Computed values

With DFT (PBE), we obtain for the (110) MoCoSi surface (space group F$\bar{4}$3m, cubic) (5.9 Å thick film) a magnetic moment of 0.0 Bohr magnetons per atom.
With rev-vdW-DF2, we obtain for neutral Mo on the Zr site in ZrMoN$_2$ (space group P$\bar{6}$m2, hexagonal) (supercell size: 36 atoms) a DOS near E$_F$ (about ±0.4 eV) of 0.343 states/eV per atom.
With r2SCAN meta-GGA, we obtain for the (111) surface of diamond-cubic Ge (space group Fd-3m) (16.6 Å film, hydrogen-capped) a calculated lowest direct bandgap of 0.444 eV.
Calculations on the (110) surface of HgTe (space group F-43m) (9.2 Å film) with DFT (PBE) yield an E$_{vac}$ − E$_{CBM}$ of 4.2 eV. As measured, HgTe (F-43m) has an electron affinity of 5.5 eV.
With DFT (PBE), we obtain for La substituting for Sr in cubic perovskite SrFeO3 (space group Pm-3m) (14.3% La) an a of 3.853 angstrom, an average bond length at the dopant site (12 nearest neighbors) of 2.679 angstrom and a change in cell volume per atom of 0.053 %.
With r2SCAN meta-GGA, we obtain for a neutral Al-site vacancy (site 1 of 5) in InAl$_5$P$_6$ (space group P3m1, trigonal) (supercell size: 48 atoms) (remark: doubtful: the moment doesn't fit the electron count, so bands are partly filled on this k-mesh) a total spin magnetic moment of the cell of 1.445 μB and a largest on-site spin moment of 0.231 μB.
With DFT (PBEsol), we obtain for the (10$\bar{1}$0) NiAs-type TiS surface (5.6 Å thick film) an average distance from each atom to its closest neighbor of 2.391 angstrom, a slab thickness d between the centres of the outermost atoms of 4.688 angstrom and a closest atom–atom distance of 2.373 angstrom.
Calculations on CoFe (space group R$\bar{3}$m, rhombohedral) with EAM (force field) yield an average volume per atom of 11 Å³ per atom. Experimentally, CoFe (Pm-3m) has a volume of 11.66 Å³/atom (diffraction).
With DFT (PBE), we obtain for the (11$\bar{2}$0) Mg$_2$SSe surface (space group P3m1, trigonal) (6.2 Å thick film) an ionization energy of 6.0 eV.
Calculations on wurtzite CdTe (space group P63mc) with MACE-MPA-0+D3(BJ) (machine-learned potential) yield a formation energy of -0.4 eV atom⁻¹. When CdTe (F-43m) is measured, the formation enthalpy is -0.529 eV/atom (298 K).
Calculations on monoclinic ZrO2 (space group P21/c) with PET-OMat-S (machine-learned potential) yield an average volume per atom of 12 Å³ per atom. When it is measured, the volume is 11.74 Å³/atom (diffraction).
Calculations on the (11-20) surface of Ga2AlP2As (space group P3m1) (7.8 Å film) with HSE06@PBE yield a calculated lowest direct bandgap of 2.211 eV.
Calculations on NbSbO$_5$ (space group Cmc2$_1$, orthorhombic) with SevenNet-0 (machine-learned potential) yield an elastic Debye temperature θ$_D$ of 316.7 K.
With vdW-DF, we obtain for the (100) surface of MgSiO3 (space group C2/m) (6.2 Å film) an ionization energy of 7.9 eV.
With r2SCAN+rVV10, we obtain for the (010) In$_2$GaAsSb$_2$ surface (space group Imm2, orthorhombic) (19.9 Å thick film) (remark: doubtful: it includes the strain energy of another functional's geometry) a γ$_{surf}$ of 0.6 J m-2.
With DFT (PBEsol), we obtain for Cd$_6$Se$_3$Te$_2$S (space group Cm, monoclinic) a hole effective mass (harmonic mean over directions) of 0.165 m₀ and a Cd$_2$SeTe–Cd$_2$SeS mixing energy (R3m endmembers as reference) of -1.159 meV per atom.
With DFT (PBEsol), we obtain for HfZr$_2$Si$_3$O$_{12}$ (space group P2, monoclinic) a mass per unit volume of 3.759 g/cm³, an average distance from each atom to its closest neighbor of 1.715 angstrom, an a of 5.867 angstrom, a unit-cell parameter b of 5.596 angstrom, a lattice parameter c of 8.723 angstrom and an angle β between the conventional lattice vectors a and c of 100.7 °.
With SevenNet-0 (machine-learned potential), we obtain for neutral Nb on the Ta site in Ta$_2$Nb$_3$N$_5$ (space group P$\bar{6}$m2, hexagonal) (40 atoms per supercell, pure elements as reference) a formation enthalpy of 0.0 eV.
With HSE06 hybrid DFT, we obtain for a (101) surface slab of LiMgN (approx. thickness 12 Å, Cu instead of the outermost Li) a calculated band gap of 2.3 eV.
Calculations on Se on the N site in HfZrCN (space group P3m1, trigonal) (substituted fraction x = 1/9) with DFT-LDA yield a DOS near E$_F$ (about ±0.4 eV) of 0.320 states/eV per atom.
Calculations on K2Na2H4SeS3 (space group Cm) with DFT (PBE) yield a calculated band gap of 2.8 eV.
With r2SCAN+rVV10, we obtain for Pb substituting for Na in NaMnO2 (space group P2/c) (1 in 8) (remark: doubtful: it includes the strain energy of another functional's geometry) a substitutional energy of 3.5 eV.
Calculations on the (010) surface of Cd3Zn2S5 (space group Cm) (4.0 Å film) with DFT (PBEsol) yield an ionization energy of 6.1 eV.
Calculations on Ge on the Al site in D0c Pt$_3$Al (substituted fraction x = 1/8) with DFT (PBE) yield a substitutional energy of 1.5 eV.
With DFT (PBEsol), we obtain for Ga$_2$AlAs$_3$ (space group Cm, monoclinic) an a of 6.942 angstrom, a unit-cell parameter b of 12.03 angstrom and a lattice parameter c of 4.014 angstrom.
With DFT-LDA, we obtain for the (11$\bar{2}$0) AlB$_3$P$_2$As$_2$ surface (space group R3m, rhombohedral) (3.4 Å thick film) an E$_{vac}$ − E$_{CBM}$ of 4.4 eV.
Calculations on the (110) rock-salt InN surface (9.9 Å thick film) with r2SCAN meta-GGA yield a work function of 4.5 eV.
Calculations on a two-dimensional crystal of 3R-TaS$_2$ (space group R3m, rhombohedral) (2-layer-thick film) with r2SCAN meta-GGA yield a DOS near E$_F$ (about ±0.2 eV) of 0.717 states/eV per atom.
Calculations on the (11-20) surface of Cd2SeTe (space group P3m1) (6.7 Å film) with r2SCAN meta-GGA yield an ionization energy of 5.9 eV.
Calculations on the (001) alpha-cristobalite SiO$_2$ surface (space group P4$_3$2$_1$2, tetragonal) (8.8 Å thick film) with DFT (PBEsol) yield an E$_{vac}$ − E$_{CBM}$ of 4.5 eV. In the lab, SiO2 (phase not stated) shows an electron affinity of 0.9 eV.
With DFT-LDA, we obtain for NiTe (space group R$\bar{3}$m, rhombohedral) a DOS near E$_F$ (about ±0.2 eV) of 0.645 states/eV per atom and a Fermi-surface average of v$_F$ of 5.210 10⁵ m/s.
With DFT-LDA, we obtain for the (11$\bar{2}$0) MnCoSeTe surface (space group P3m1, trigonal) (8.0 Å thick film) (remark: doubtful) a DOS near E$_F$ (about ±0.2 eV) of 0.938 states/eV per atom, a spin polarization near E$_F$ of -3.59 % and a largest on-site spin moment of 3.934 μB.